Q: What does r²SCAN+rVV10 give for RbReNCl<sub>5</sub> (I4/mmm)?
A: The enthalpy of formation is -1.2 eV atom⁻¹.

Q: What does r²SCAN+rVV10 give for Rb<sub>3</sub>Au<sub>2</sub>Cl (Cmcm)?
A: The enthalpy of formation is -0.9 eV atom⁻¹.

Task: estimate the r²SCAN+rVV10 result for CuPdGaGeSe<sub>4</sub> (I-4).
Answer: enthalpy of formation -0.3 eV atom⁻¹

Q: What does DFT-PBE give for LaMn<sub>2</sub>B<sub>2</sub> (I4/mmm)?
A: The enthalpy of formation is -0.3 eV atom⁻¹.

When NiSe2 (Pa-3) is measured, the formation enthalpy is -26 kcal/mol (298 K).
Task: estimate the DFT-PBE result for pyrite-type NiSe<sub>2</sub>.
Answer: enthalpy of formation -0.2 eV atom⁻¹

Task: estimate the DFT-r2SCAN result for Sr<sub>3</sub>Sm<sub>2</sub>Si<sub>3</sub>O<sub>12</sub> (Ia-3d).
Answer: enthalpy of formation -3.4 eV atom⁻¹

Task: estimate the r²SCAN+U+rVV10 result for LiMnBr<sub>3</sub> (P6<sub>3</sub>22).
Answer: enthalpy of formation -1.4 eV atom⁻¹

Experimentally, WS2 (P63/mmc) has a formation enthalpy of -0.896 eV/atom (298 K).
Task: estimate the DFT-PBE result for WS2 (P-3m1).
Answer: enthalpy of formation -0.5 eV atom⁻¹

Task: estimate the r²SCAN+rVV10 result for KNbCl6 (R3).
Answer: enthalpy of formation -1.8 eV atom⁻¹

Q: What does r²SCAN+U give for MnFeF<sub>4</sub> (C2/m)?
A: The enthalpy of formation is -2.7 eV atom⁻¹.

Measurements on TiAg (P4/nmm) find a formation enthalpy of -3.199 kJ/mol (powder, direct synthesis calorimetry).
Q: What does DFT-r2SCAN give for B11 TiAg (P4/nmm)?
A: The enthalpy of formation is -0.1 eV atom⁻¹.

Q: What does DFT-PBE give for Cs<sub>3</sub>Sc<sub>2</sub>Br<sub>9</sub> (P-3m1)?
A: The enthalpy of formation is -1.8 eV atom⁻¹.

Task: estimate the DFT-r2SCAN result for Li3B2O4F (C2/c).
Answer: enthalpy of formation -2.6 eV atom⁻¹

Q: What does DFT-PBE give for Sc3PbB (Pm-3m)?
A: The enthalpy of formation is -0.5 eV atom⁻¹.

Q: What does DFT-PBE give for Nb<sub>2</sub>BS MAX phase?
A: The enthalpy of formation is -0.9 eV atom⁻¹.

Task: estimate the DFT-r2SCAN result for HgPd2Se3 (P-3m1).
Answer: enthalpy of formation -0.4 eV atom⁻¹

Experiment gives As (γ, yellow, cubic) a formation enthalpy of 3.5 kcal/mol (298 K).
Q: What does DFT-r2SCAN give for As (P2/m)?
A: The enthalpy of formation is 0.0 eV atom⁻¹.

Experimentally, VBr3 (R-3) has a formation enthalpy of -433.5 kJ/mol (298 K).
Task: estimate the r²SCAN+U+rVV10 result for VBr3 (C2/c).
Answer: enthalpy of formation -1.0 eV atom⁻¹

Q: What does DFT-r2SCAN give for Mn<sub>2</sub>TaO<sub>6</sub> (P4<sub>2</sub>/mnm)?
A: The enthalpy of formation is -2.4 eV atom⁻¹.

Q: What does r²SCAN+rVV10 give for Cs<sub>2</sub>NbSeBr<sub>5</sub> (I4mm)?
A: The enthalpy of formation is -1.5 eV atom⁻¹.

Task: estimate the r²SCAN+U result for K<sub>2</sub>MgMnF<sub>6</sub> (P4/mmm).
Answer: enthalpy of formation -3.3 eV atom⁻¹

Q: What does r²SCAN+rVV10 give for Ca<sub>2</sub>SiSe<sub>4</sub> (Fd-3m)?
A: The enthalpy of formation is -1.4 eV atom⁻¹.

Task: estimate the DFT-r2SCAN result for KNaFe4O7 (P63mc).
Answer: enthalpy of formation -1.7 eV atom⁻¹

Q: What does DFT-r2SCAN give for YCrO<sub>2</sub>S (Imma)?
A: The enthalpy of formation is -2.5 eV atom⁻¹.